Simulation summary

[SevenNet-0 (machine-learned potential)] Hg5ZnSe2Te4 (space group P3m1): mean atomic volume = 33.6 A^3/atom
[r2SCAN] rhombohedral Sc2TaNbN4 (space group R3m), superlattice, 2/2 stacking: mean atomic volume = 10.9 A^3/atom
[LDA] 3C-aluminium nitride: mean atomic volume = 10.2 A^3/atom [measured: AlN (P63mc): volume 10.43 Å³/atom (diffraction)]
[r2SCAN] monoclinic TaVCo2Ni2Si6 (space group Pm), superlattice, 2/2 stacking: mean atomic volume = 13.4 A^3/atom
[r2SCAN] altaite (lead monotelluride): mean atomic volume = 34.9 A^3/atom [measured: volume 29.18 Å³/atom (diffraction)]
[PBEsol] tetragonal YScN2 (space group P4/nmm), superlattice, 2/2 stacking: mean atomic volume = 12.8 A^3/atom
[r2SCAN] triclinic Cu2InAlS2TeSe (space group P1), superlattice, 1/1 stacking: mean atomic volume = 22.6 A^3/atom
[PET-OMAD-S (machine-learned potential)] SbAs5 (space group Cm): mean atomic volume = 22.3 A^3/atom
[MACE-MPA-0 (machine-learned potential)] rhombohedral Ti2Ru3BiSb (space group R3m), superlattice, 1/1 stacking: mean atomic volume = 17.3 A^3/atom
[HSEsol] monoclinic Ag4InGa (space group C2/m), superlattice, 2/2 stacking: mean atomic volume = 17.4 A^3/atom
[optB88-vdW] elemental ruthenium (Ru): mean atomic volume = 13.7 A^3/atom [measured: volume 13.57 Å³/atom (diffraction)]
[r2SCAN] orthorhombic PrNi2In (space group Pmma): mean atomic volume = 18.6 A^3/atom